DFT results

PBEsol+D3(BJ) run on CdP2 (I4_122) finished: calculated band gap = 0.68 eV; vs measured: CdP2 (P43212): band gap = 2.02 eV (single crystal, 293 K)
LDA (VWN) run on Fe2Pt3Ni3 (P4mm), +2% equibiaxial strain in (001) finished: net magnetization = 1.10 μB per atom
MACE-MPA-0 (machine-learned potential) run on Cs2PbSnIBr5 (Pmmm) finished: cell volume per atom = 44.0 Å³ per atom
r²SCAN+rVV10 run on CuI (P4/nmm), +2% strain applied along the [110] axis finished: cell volume per atom = 26.2 Å³ per atom; vs measured: unstrained CuI (F-43m): volume = 29.08 Å³/atom (diffraction)
SevenNet-l3i5 (machine-learned potential) run on RbAgGeF6 (P3m1) finished: formation energy from the elements = -2.33 eV/atom
PBE0@PBE run on GaBP2 (R3m) finished: calculated direct band gap = 2.628 eV
LDA run on AgCoO2 (R-3m) finished: cell volume per atom = 10.1 Å³ per atom
PBEsol run on Au2PdIn (P4/mmm), -2% equibiaxial strain in (001) finished: lowest Γ-point phonon frequency excluding acoustic modes (imaginary reported as negative) = 69.37 cm^-1
WC run on AgMoO3 (Pm-3m) (remark: doubtful: it includes the strain energy of another functional's geometry) finished: formation energy from the elements = -1.37 eV/atom
PBEsol run on ScAlO3 (R-3c) (remark: without LO-TO splitting) finished: maximum zone-center phonon frequency (no LO-TO splitting) = 749 cm^-1
r²SCAN+rVV10 run on Ga2SeS (P-3m1) finished: calculated direct band gap = 1.789 eV
PBEsol run on Mg2Zn2S3Se (P1), Cm order with 58% unlike pairs finished: cell volume per atom = 22.2 Å³ per atom